Simulation summary

r2SCAN+rVV10 run on Sc2SbTe3 (P21/m) finished: heat of formation = -1.17 eV per atom
r²SCAN run on SrZn3O4 (#152) finished: volume = 13.1 Å^3/atom
r²SCAN run on Lu3FeCo2C3 (#115) finished: incompressibility = 138 GPa
r2SCAN+rVV10 run on Co5Al2Te3 (#186) finished: volumetric mass density = 7.25 g/cc, energy relative to competing phases = 75 meV/atom, energy of cohesion = 4.22 eV per atom, density of states at the Fermi level = 0.42 per eV per atom
r2SCAN+rVV10 run on Sc2S3 (C2/c) finished: theoretical energy band gap = 1.27 eV; vs measured: Sc2S3 (Fddd): band gap = 2.8 eV
r²SCAN run on L12 FeNi3 (Pm-3m) finished: net spin moment = 1.33 μB per atom; vs measured: saturation moment per atom = 1.183 μB (magnetic induction)
r²SCAN run on Pd3AgGe (#38) finished: volume = 16.2 Å^3/atom
r2SCAN+rVV10 run on Sb4S3 (R-3m) finished: net spin moment = 0.00 μB per atom
r²SCAN run on PrZn3WN5 (#33) finished: volume = 14.2 Å^3/atom
r2SCAN+rVV10 run on Sn2BiF (#1) finished: volume = 28.5 Å^3/atom
r2SCAN+U run on Ni2W2SiO10 (#9) finished: theoretical direct band gap = 3.06 eV
r2SCAN+rVV10 run on MnTaNb2S6 (#1) finished: volumetric mass density = 5.51 g/cc, energy relative to competing phases = 108 meV/atom, energy of cohesion = 5.60 eV per atom, density of states at the Fermi level = 0.20 per eV per atom